Formula	Space group	System	Functional	Volume [Å³/atom]	experiment
LaNiO3	Pm-3m	at 3 GPa	GGA-PBEsol	10.7	LaNiO3 (R-3c) at ambient pressure: volume 11.30 Å³/atom (diffraction)
CuGaSeTe	Cc	(100) plane strained biaxially by -1%	GGA-PBE	25.1	-
Sr3Ta2S7	C2/m	at 1 GPa	r2SCAN+rVV10	23.0	-
Nb₂CGe MAX phase	-	-	r2SCAN meta-GGA	14.4	-
Fe₂CoPd₃Ni₂	Pmmm	(100) plane strained biaxially by -1.5%	DFT-LDA	11.8	-
L12 MnPt₃	-	at 1.5 GPa	GGA-PBE	15.0	MnPt3 (Pm-3m) at ambient pressure: volume 14.83 Å³/atom (diffraction)
SnGe7	Pmm2	-	SevenNet-l3i5 (machine-learned potential)	25.0	-
LiAgCl₂	R3̄m	-	GGA-PBEsol	21.2	-